Simulation summary

Q: What does r²SCANh give for Pb7STe6 (C2/m, monoclinic)?
A: The calculated widest gap near the Fermi level is 1.290 eV and the calculated gap between filled and empty levels is 1.290 eV.

Q: What does PBEsol+DMFT give for Ni5Sn (R32, rhombohedral)?
A: The largest lasting moment of a d shell in the paramagnet is 0.216 μB and the largest instantaneous moment of a d shell is 1.012 μB.

Q: What does rVV10 give for Se substituting for S (site 6 of 6) in HfTiPtS6 (P3m1) (1 in 24) (remark: doubtful: the cells may differ in a second way, such as a distortion that only some of them made, so their differences needn't come from the stated change)?
A: The calculated widest gap near the Fermi level is 0.291 eV and the calculated gap between filled and empty levels is 0.291 eV.

Q: What does r2SCAN give for a F_C center (next to 6 Ta) in Ta3Ti2V2C7 (R-3m, rhombohedral) (4.76% F-doped)?
A: The density of states within about 0.4 eV of the Fermi level is 0.314 states/eV per atom.

Q: What does r2SCAN give for a C_i^× center in palladium ditelluride (Pnma, orthorhombic) (24-atom simulation cell)?
A: The largest shift of a host atom is 0.551 Å.

Task: estimate the r²SCAN+D3(BJ) result for Hg2SrZnO4 (P2/m, monoclinic).
Answer: energy of mixing from HgZnO2 and HgSrO2 in the R-3m structure 77.42 meV/atom

Q: What does r2SCAN give for Pt2Pd7 (P-31m, trigonal)?
A: The volume is 15 Å³ per atom.

Q: What does PET-OMAD-S+D3(BJ) (machine-learned potential) give for ordered AlP0.4As0.6 (Imm2, orthorhombic)?
A: The volume is 21 Å³ per atom.

Task: estimate the LDA result for the (100) surface of YRh2Sn (I4/mmm) (11.1 Å film) (remark: doubtful: it includes the strain energy of another functional's geometry).
Answer: surface energy 1.5 J/m²

Q: What does PBEsol give for GdNiAl (P-62m, hexagonal)?
A: The lowest optical phonon at the zone centre (negative if imaginary) is 93.42 cm⁻¹.

Q: What does PET-OMat-S (machine-learned potential) give for Au2In (I4/mcm, tetragonal)?
A: The bulk modulus is 77 GPa.

Task: estimate the M05-2X result for TiGeSe6 (P-1, triclinic).
Answer: calculated widest gap near the Fermi level 2.980 eV and calculated gap between filled and empty levels 2.980 eV

Task: estimate the r²SCAN+D3(BJ) result for a Ga_Al center (6-fold site) in dicalcium aluminate (Ima2, orthorhombic) (substituted fraction x = 1/8) (remark: doubtful: it includes the strain energy of another functional's geometry).
Answer: substitution energy 3.2 eV

Task: estimate the r2SCAN result for a (001) slab of CaNiIn2 (Cmcm, orthorhombic) (3.8-Å-thick slab).
Answer: surface energy 1.2 J/m²

Q: What does r²SCAN+D3(BJ) give for Ta4Nb3VC8 (P2/m, monoclinic)?
A: The density of states within about 0.4 eV of the Fermi level is 0.354 states/eV per atom.

Task: estimate the r2SCAN result for a Br_Te center in Ca3NTe (R-3m, rhombohedral) (substituted fraction x = 1/7).
Answer: lattice constant a 6.906 Å, lattice constant c 8.451 Å and change in volume per atom 1.506 %

Q: What does PBEsol give for a (101) slab of Rh4PdGa5 (P4/mmm, tetragonal) (11.6-Å-thick slab)?
A: The surface energy is 2.1 J/m².

Q: What does r2SCAN give for a Fe_Ta center (12-fold site) in Ta3B2 (P4/mbm, tetragonal) (substituted fraction x = 1/18)?
A: The lattice constant a is 6.148 Å, the lattice constant c is 3.274 Å, the mean distance from the doped site to its 12 nearest neighbours is 2.676 Å and the change in volume per atom is -1.489 %.

Task: estimate the HSE06 result for neutral interstitial vanadium in VW4O12 (I4/mmm, tetragonal) (34-atom simulation cell).
Answer: density of states within about 0.4 eV of the Fermi level 0.192 states/eV per atom, spin polarisation near the Fermi level 3.65 %, net spin moment of the cell 7.739 μB and largest spin moment on one atom 2.421 μB

Q: What does r2SCAN give for Ga substituting for Pt (next to 4 Au and 8 Pt) in CrPt6Au (P4/mmm) (1 in 24)?
A: The substitution energy is -1.1 eV.

Q: What does r2SCAN give for ordered ZnAs0.25P1.75 (P1, triclinic)?
A: The formation energy is -0.3 eV per atom.

Q: What does optPBE-vdW give for a (100) slab of SrMnSi (ca. 10 Å thick, in the ordered crystal's own setting, outermost Sr sites occupied by La) (remark: doubtful)?
A: The density of states within about 0.2 eV of the Fermi level is 0.779 states/eV per atom, the spin polarisation near the Fermi level is -12.56 % and the largest spin moment on one atom is 1.946 μB.

Q: What does r2SCAN give for TiAl5 (Cmmm, orthorhombic)?
A: The lattice constant a is 3.937 Å, the lattice constant b is 12.43 Å, the lattice constant c is 3.867 Å, the density is 3.207 g/cm³, the mean distance to the nearest neighbour is 2.760 Å and the shortest distance between two atoms is 2.760 Å.

Q: What does PET-OMat-S (machine-learned potential) give for a Cd_Al center (site 4 of 4) in Pt2AgCuAl4 (Pmm2, orthorhombic) (substituted fraction x = 1/16)?
A: The substitution energy is 0.7 eV.

Q: What does PBEsol give for a (001) slab of YPdGa (Pnma, orthorhombic) (11.3-Å-thick slab)?
A: The density of states within about 0.2 eV of the Fermi level is 0.668 states/eV per atom.

Q: What does HSE06 give for a neutral Ta vacancy (site 1 of 2) in Ta2NbWC2 (P3m1) (24-atom cell, from the pure elements) (remark: doubtful: it includes the strain energy of another functional's geometry)?
A: The formation energy is 5.7 eV.

Task: estimate the PBEsol result for the (101) surface of ScTi2Fe3 (P4/mmm) (11.2 Å film).
Answer: density of states within about 0.2 eV of the Fermi level 0.717 states/eV per atom, spin polarisation near the Fermi level -24.87 % and largest spin moment on one atom 2.326 μB

Q: What does r2SCAN give for a (001) slab of Rh4Pd (Immm, orthorhombic) (20.2-Å-thick slab)?
A: The work function is 4.7 eV.

Task: estimate the DD-r²SCANH result for a P_Si center in stishovite (silicon dioxide) (P42/mnm, tetragonal) (substituted fraction x = 1/8) (remark: doubtful: a hybrid seldom loses a moment, so this one has probably kept a false state from its start).
Answer: calculated widest gap near the Fermi level 4.709 eV, calculated gap between filled and empty levels 0.000 eV, net spin moment of the cell 0.000 μB and largest spin moment on one atom 0.000 μB
Experimentally, undoped SiO2 (P42/mnm) has an optical gap of 8.75 eV (single crystal, 290 K, optical absorption threshold).

Task: estimate the r2SCAN result for Nb2C (Pnma).
Answer: lattice constant a 10.97 Å, lattice constant b 3.093 Å, lattice constant c 4.977 Å, density 7.780 g/cm³, mean distance to the nearest neighbour 2.180 Å and mean distance from Nb to its 3 nearest neighbours 2.196 Å
Experiment gives Nb2C (hexagonal) a density of 7.8 g/cm³ (298 K).

Q: What does mBEEF give for MoPt2SiGe2 (Pmc21, orthorhombic)?
A: The calculated band gap is 0.0 eV.

Task: estimate the PET-OMat-S (machine-learned potential) result for BeAg2GeS4 (I-4, tetragonal).
Answer: elastic constant C44 26.86 GPa and Poisson's ratio (Hill average) 0.338